DFT results

Q: What does PBEsol give for BCCo (space group P$\bar{6}$m2)?
A: The net magnetization is 0.55 μB/atom.

Measurements on Co (Fm-3m) find a saturation moment per atom of 1.7 μB (fcc, bulk phase value).
Task: estimate the WC result for beta-cobalt metal.
Answer: net magnetization 1.58 μB/atom

Task: estimate the r2SCAN result for Li$_2$Mn$_3$O$_8$Se (space group R$\bar{3}$m).
Answer: net magnetization 0.90 μB/atom

Task: estimate the r2SCAN result for F$_6$LiMgNi (space group P$\bar{3}$1c).
Answer: net magnetization 0.11 μB/atom

Q: What does optB88-vdW give for MnPt (space group P4/mmm) ((110) biaxial strain, ε = -1%) (remark: not the ground state)?
A: The net magnetization is 2.17 μB/atom.

Q: What does PBE give for Cr$_2$FeMn (space group P4/mmm) (remark: doubtful)?
A: The net magnetization is 0.64 μB/atom.

Q: What does PBEsol give for 2H-barium manganese trioxide (space group P6$_3$/mmc) ((0001) biaxial strain, ε = +0.75%)?
A: The net magnetization is 0.60 μB/atom.

Task: estimate the PBEsol result for KS$_2$Ti (space group R$\bar{3}$m) ((11$\bar{2}$0) biaxial strain, ε = +3%).
Answer: net magnetization 0.23 μB/atom

Q: What does PBEsol give for CoMnNi$_5$Pt (space group Immm)?
A: The net magnetization is 1.09 μB/atom.

Task: estimate the PBE result for Co$_2$NiPt (space group P3m1) (-1.6% strain applied along the [1$\bar{1}$00] axis).
Answer: net magnetization 1.10 μB/atom

Task: estimate the optB88-vdW result for AgO$_6$SbV$_2$ (space group R3).
Answer: net magnetization 0.20 μB/atom

Q: What does LDA (VWN) give for CoMgO$_2$ (space group R$\bar{3}$m)?
A: The net magnetization is 0.75 μB/atom.

Q: What does PBE+U give for Au$_2$MnO$_4$Si (space group Pc)?
A: The net magnetization is 0.62 μB/atom.

Task: estimate the PBE+D3(BJ) result for Mo$_3$S$_8$V (space group P$\bar{6}$m2) (-4.5% (0001) biaxial strain, out-of-plane dimension fixed).
Answer: net magnetization 0.02 μB/atom

Task: estimate the SCAN result for Co2Si (space group Pnma).
Answer: net magnetization 0.48 μB/atom

Q: What does LDA give for Mn3Fe3SnGe (space group P-6m2)?
A: The net magnetization is 1.29 μB/atom.

Q: What does PBE+U give for Ag$_3$Fe$_4$MgO$_8$ (space group C2/m)?
A: The net magnetization is 0.56 μB/atom.

As measured, Fe3Sn (P63/mmc) has a saturation moment per atom of 1.7 μB (single crystal, 2 K, SQUID magnetometry).
Task: estimate the AM05 result for D019 Fe$_3$Sn ((0001)-layered antiferromagnetic order).
Answer: net magnetization 0.00 μB/atom

Q: What does PBEsol give for AsLiMn (space group P4/nmm) ((001) biaxial strain, ε = +1%)?
A: The net magnetization is 0.00 μB/atom.

Q: What does PBEsol give for CuFe2Co2Ni7 (space group P-4m2) (+1.12% shear strain between [110] and [001])?
A: The net magnetization is 1.03 μB/atom.

Q: What does PBE give for cubic perovskite calcium manganese oxide (at 5 GPa)?
A: The net magnetization is 0.00 μB/atom.

When unstrained NaFeO2 (R-3m) is measured, the saturation moment per atom is 1.25 μB (in a saturating field, pulsed-field magnetization to 25 T).
Task: estimate the PBEsol result for NaFeO2 (space group C2/m) (+1% biaxial strain in the (001) plane).
Answer: net magnetization 0.00 μB/atom

Task: estimate the AM05 result for lanthanum vanadium trioxide (LaVO$_3$) (space group Pm$\bar{3}$m) (remark: doubtful).
Answer: net magnetization 0.11 μB/atom

As measured, unstrained Ni (Fm-3m) has a saturation moment per atom of 0.606 μB (extrapolated to 0 K).
Task: estimate the RPBE result for nickel (Ni) (space group Fm$\bar{3}$m) (+0.8% strain applied along the [001] axis).
Answer: net magnetization 0.61 μB/atom

Experiment gives unstrained Fe2GaO4 (spinel, Fd-3m) a saturation moment per atom of 0.667 μB (slowly cooled).
Task: estimate the PBEsol result for Fe$_2$GaO$_4$ (space group Imma) ((100) biaxial strain, ε = -0.5%).
Answer: net magnetization 0.08 μB/atom

Q: What does r2SCAN give for AsFeO$_6$Pb$_2$ (space group Fm$\bar{3}$m) (at 5 GPa)?
A: The net magnetization is 0.50 μB/atom.

Q: What does PBEsol give for Ag$_3$Co (space group Imm2) (same cell size and shape as Ru$_3$Co)?
A: The net magnetization is 0.33 μB/atom.

Q: What does SCAN give for CN$_2$Nb$_2$V (space group P$\bar{3}$m1)?
A: The net magnetization is 0.32 μB/atom.

When BiFeO3 (perovskite) is measured, the saturation moment per atom is 0.01 μB (in a saturating field, 5 K, weak ferromagnetism of canted antiferromagnet, epitaxial film, SQUID magnetometry).
Q: What does PBEsol give for BiFeO3 (space group R3c) (-0.5% biaxial strain in the (0001) plane) (remark: not the ground state)?
A: The net magnetization is 0.63 μB/atom.

Task: estimate the PBE result for AgNi (space group P6$_3$/mmc) (remark: doubtful).
Answer: net magnetization 0.15 μB/atom

Task: estimate the PBE result for O$_3$TiV (space group R$\bar{3}$) ((11$\bar{2}$0) biaxial strain, ε = +1%).
Answer: net magnetization 0.00 μB/atom

Q: What does r2SCAN give for Ge$_5$K$_2$Mn$_3$O$_{14}$ (space group P$\bar{1}$)?
A: The net magnetization is 0.21 μB/atom.